half-Heusler lithium zinc nitride was studied in r2SCAN0, where its formation energy per atom equals -0.41 eV per atom. In the lab, it shows a formation enthalpy of -137 kJ/mol (powder, high-temperature oxide melt drop solution calorimetry).

Within rVV10, B1 manganese(II) oxide (remark: the mean of the levels into which its lower symmetry splits it) is found to have a TO phonon frequency at Γ of 142 cm⁻¹. Measurements on it find a zone-centre TO phonon of 262 cm⁻¹ (rocksalt, 298 K, IR reflectance).

LBO (lithium triborate) in Pna21, no. 33 was studied in revPBE (remark: it relaxed far from the starting structure), where its V/N equals 10.0 Å^3/atom. In the lab, it shows a volume of 9.02 Å³/atom (148 K, diffraction).

Within rVV10, Cs2CuCl4 (cesium tetrachlorocuprate) in Pnma, no. 62 is found to have an a of 9.697 Å, a unit-cell edge length b of 7.499 Å and a c-axis length of 12.229 Å. Measurements on it find a = 9.77, b = 7.61, c = 12.41 Å (orthorhombic, single crystal, Pnma setting, x-ray diffraction, on the paper's own axes).

zinc-blende manganese sulfide was studied in DFT-PBEsol, where its formation energy per atom equals -0.51 eV per atom. In experiments on MnS (F-43m), the formation enthalpy is -47.6 kcal/mol (β, sphalerite, 298 K).

Ca5(PO4)3F (calcium fluoride phosphate) in P63/m, no. 176 was studied in r2SCAN+D4, where its G_iso equals 45.1 GPa, its isotropic modulus of elasticity E equals 117 GPa, its Poisson's ratio of a randomly oriented polycrystal equals 0.300, its C11 equals 157 GPa, its C12 equals 51.7 GPa and its C13 equals 67.9 GPa. When it is measured, the shear modulus is 46.4 GPa (apatite, powder, natural mineral, isotropic compact, extrapolated from high pressure to full density, ultrasonic wave propagation), the Young's modulus is 120 GPa (fluorapatite, mineral, ultrasonic), the Poisson's ratio is 0.27 (fluorapatite, isotropic polycrystalline average), the C11 is 150.5 GPa (fluorapatite, single crystal, 298 K, natural Durango crystal, adiabatic, ultrasonic pulse superposition), the C12 is 44.5 GPa (fluorapatite, single crystal, 298 K, natural crystal, ultrasonic pulse superposition) and the C13 is 57.5 GPa (fluorapatite, single crystal, 298 K, natural crystal, ultrasonic pulse superposition).

Within PBE0, Cs2HgSe2 in Pbam (on the r2SCAN+rVV10 structure) is found to have a theoretical direct band gap of 3.57 eV. Experiment gives it an optical gap of 3.0 eV (at an unstated temperature, by diffuse reflectance, on a powder).

Within vdW-DF3-opt2, NaCaB5O6(OH)6·5H2O in P-1 is found to have a G_iso of 20.5 GPa, an isotropic modulus of elasticity E of 53.1 GPa, a Poisson's ratio of a randomly oriented polycrystal of 0.294, a C11 of 86.1 GPa, a C12 of 21.0 GPa and a C13 of 23.7 GPa.

β-HfB2O5 was studied in revPBE, where its C33 equals 406 GPa, its C44 equals 140 GPa and its C66 equals 111 GPa.

GdNO5H2 in P21, no. 4 was studied in revPBE (remark: it relaxed far from the starting structure; in its own antiferromagnetic order), where its net magnetic moment μ equals 0.00 μ_B/atom.

zinc-blende ZnSe in F-43m was studied in revPBE+D3, where its incompressibility equals 65 GPa. Experiment gives ZnSe (F-43m) a bulk modulus of 62 GPa (zincblende, ultrasonic).

C15 Mo2Zr in Fd-3m, no. 227 was studied in DFT-r2SCAN, where its G_iso equals 60.5 GPa, its isotropic modulus of elasticity E equals 164 GPa, its Poisson's ratio of a randomly oriented polycrystal equals 0.360, its C11 equals 266 GPa, its C12 equals 161 GPa and its C13 equals 161 GPa. Experiment gives it a shear modulus of 66.1 GPa (C15 Laves, polycrystal, sample with 5% Mo, corrected for porosity, ultrasonic pulse-echo).